With HSE06, with r2SCAN's spin-orbit correction, we obtain for wurtzite-derived CdGeN₂ (light: 520, lifetime: 1, gap: HSE06, bands: semilocal) a calculated band gap in the cell of 2.26 eV.

Calculations on Ca2MgZnAs2Cl2 [P21/m] with HSE06, with r2SCAN's spin-orbit correction yield a calculated band gap in the cell of 1.90 eV.

Calculations on MgSb2S4 [Pbam] with HSE06, with r2SCAN's spin-orbit correction yield a calculated band gap in the cell of 1.87 eV.

Calculations on Sb₂SeS₂ [Pnma] (light: 638, lifetime: 1, gap: HSE06, bands: semilocal) with HSE06, with r2SCAN's spin-orbit correction yield a calculated band gap in the cell of 1.34 eV. Measurements on Sb2SeS2 (alloy, Pnma) find a band gap of 1.42 eV (film, optical transmission).

Calculations on MgCu₂GeSe₄ [Pmn2₁] (light: sun, lifetime: 1, gap: HSE06, bands: semilocal) with HSE06, with r2SCAN's spin-orbit correction yield a calculated band gap in the cell of 1.35 eV.

Calculations on RhSCl [P3m1] with HSE06, with r2SCAN's spin-orbit correction yield a calculated band gap in the cell of 2.48 eV.

With HSE06, with r2SCAN's spin-orbit correction, we obtain for SiTe [Cmc2₁] a calculated band gap in the cell of 0.93 eV. Experimentally, SiTe (amorphous) has an optical gap of 1.24 eV (mobility edge to mobility edge transition, pump-probe reflectivity).

With HSE06, with r2SCAN's spin-orbit correction, we obtain for InZn₂AgSe₃S [P1] (light: sun, lifetime: 1, gap: HSE06, bands: semilocal) a calculated band gap in the cell of 1.52 eV.